DFT results

GeSiO₄ (I-4, No. 82), -3% [100] uniaxial strain | GW (G0W0 from PBE) | calculated band gap 7.7 eV
NiAs-type MnSe, +2% (0001) biaxial strain | PBE0 | total magnetic moment per atom 0.0 Bohr magnetons per atom
Ti2CrN3 (Immm) | SevenNet-l3i5 (machine-learned potential) | Hill-averaged shear modulus GH 88.76 GPa | isotropic Young's modulus in the Voigt–Reuss–Hill (VRH) scheme 237.0 GPa
rutile TiO₂ (P4₂/mnm, No. 136), +1% (001) biaxial strain | DFT (PBEsol) | energy relative to the unstrained structure 2.256 meV/atom | average in-plane normal stress (+ tensile, − compressive) 3.544 GPa
WMo2ReS8 (Cm), -4.5% uniaxial strain along [010], other dimensions held | PBE+D3(BJ) | N(E) within ~0.4 eV of EF 0.204 states/eV per atom | energy relative to the unstrained structure 25.83 meV/atom | tension-positive uniaxial stress -11.44 GPa
Ag₃ClBr₂ (P-3m1, No. 164) | r2SCAN meta-GGA | me* 0.24 m₀
Mo₂STe₃ (Imm2, No. 44), -1% (010) biaxial strain | HSE06 hybrid DFT | calculated Eg (direct) 1.112 eV
Hf4N3 (I4/mmm), +0.75% uniaxial strain along [001] | DFT (PBEsol) | V/N 13 Å³/atom
CdSn₃O₄, isolated sheet, uniaxial strain of -1% in the sheet plane, transverse to the shortest primitive vector | HSE06@PBE | calculated band gap 2.6 eV
WSe₃ (Pm-3m, No. 221) | r2SCAN meta-GGA | ρ 5.893 g/cm³ | average nearest-neighbor distance 2.456 angstrom | cell parameter a 4.913 angstrom | average distance from the Se site to its 2 nearest neighbors 2.456 angstrom
zincblende AlN | HSE06@PBE | calculated Eg (direct) 5.507 eV; vs lab value: AlN (F-43m): smallest direct gap = 5.93 eV (film, spectroscopic ellipsometry)
PbCdSSe (P3m1, No. 156), +1% [11-20] uniaxial strain, lateral dimensions fixed | HSE06@PBE | calculated band gap 1.1 eV
MgGa2As2 (R-3m) | PET-MAD-S 1.6 (machine-learned potential) | E_f -0.4 eV/atom
Si₃GeO₈ (P2, No. 3) | DFT (PBEsol) | V/N 8 Å³/atom
HfVO₄ (Pc, No. 7) | DFT (PBEsol) | shortest bond length from V to its first coordination sphere 1.814 angstrom | distance from V to its farthest first-shell neighbor 2.241 angstrom
Li₂SnN₂ (P-3m1, No. 164) | PBE0 | calculated Eg (direct) 4.167 eV